DFT results

[DFT-PBEsol] tin (R-3m, #166): average volume per atom = 26.4 Å³/atom; vs expt.: Sn (I41/amd): volume 27.05 Å³/atom (diffraction)
[DFT (LDA)] Ti4NbGa3 (I4/mmm, #139): ΔEf = -0.46 eV atom⁻¹